DFT results

compound & symmetry & system & theory & remark & result & measured \\
\hline
Sc$_4$OSe$_3$ & Cmmm, orthorhombic & - & MACE-MPA-0 (machine-learned potential) & - & shear modulus (Hill average) 47.51 GPa; Young's modulus (Hill average) 118.9 GPa; Poisson's ratio (Hill average) 0.251; longitudinal speed of sound in a polycrystal 5.402 km/s; transverse speed of sound in a polycrystal 3.114 km/s; elastic Debye temperature 390.4 K & - \\
MgPdAu$_6$ & I4/mmm, tetragonal & - & r²SCAN & - & energy of formation -0.3 eV per atom & - \\
GeSnO$_3$ & R$\bar{3}$c, rhombohedral & - & G0W0+BSE & - & refractive index at 589 nm with excitons 2.856 & - \\
ZnP$_2$ & I4$_1$22, tetragonal & in the CdP$_2$ lattice & HSE & - & calculated smallest direct gap 1.941 eV & unstrained ZnP2 (P43212): smallest direct gap 2.46 eV (at an unstated temperature) \\
CdHg2ZnSTe3 & Amm2 & - & HSE & - & energy of formation -0.4 eV per atom & - \\
AuAlSe$_2$ & P4$_2$/m, tetragonal & - & DD-PBE0+SOC & - & calculated smallest direct gap 4.342 eV & - \\
Cd$_3$MgSe$_4$ & R3m, rhombohedral & - & GGA-PBEsol & - & volume 28 Å³ per atom & - \\
Th3P4-type Zr$_3$N$_4$ & - & biaxially strained by +1% in the (110) plane & HSE & - & density 7.066 g/cm³; mean distance to the nearest neighbour 2.199 Å; shortest distance from N to its first shell of neighbours 2.199 Å; longest distance from N to its first shell of neighbours 2.675 Å; strain normal to the (110) plane -0.640 % & unstrained Zr3N4 (cubic (c-Zr3N4), I-43d): density 7.15 g/cm³ \\
MgAg$_2$SiSe$_4$ & I$\bar{4}$2m, tetragonal & ε_[001] = -3%, uniaxial & GGA-PBEsol & - & energy relative to the unstrained cell 1.948 meV/atom; uniaxial stress, positive in tension -0.821 GPa & - \\
Cs$_2$BiF$_6$ & P$\bar{3}$m1, trigonal & - & HSE & doubtful: the average over energy may be far from the value at the Fermi level itself, and can even change the other way & density of states within about 0.4 eV of the Fermi level 0.300 states/eV per atom & - \\
ZrSnTe & P4/nmm & - & GGA-PBEsol & without LO-TO splitting & top optical phonon 216 cm⁻¹ & - \\
KNaAsH & P3m1, trigonal & - & vdW-DF2 & - & elastic constant C13 3.68 GPa; elastic constant C33 26.89 GPa; elastic constant C44 2.83 GPa; Poisson's ratio (Hill average) 0.304; longitudinal speed of sound in a polycrystal 3.391 km/s; transverse speed of sound in a polycrystal 1.799 km/s & - \\
ZnTe & F-43m & +0.5% uniaxial strain along [111] & r²SCAN & - & energy relative to the unstrained cell 0.186 meV/atom; uniaxial stress, positive in tension 0.414 GPa & - \\
Li$_2$Ta$_3$Nb$_3$O$_{16}$ & C2, monoclinic & - & r²SCAN & - & static permittivity 29 & - \\
scheelite LuVO$_4$ & - & - & r²SCAN & - & static permittivity 16 & - \\
InGaTe2 & P4/mmm & at 3 GPa & r²SCAN & - & resistivity from phonons at 300 K (in the basal plane) 23.45 μΩ cm; resistivity from phonons at 300 K (along c) 21.63 μΩ cm; electron-phonon coupling constant λ 0.787; electrons' mean free path at 300 K 7.222 nm & - \\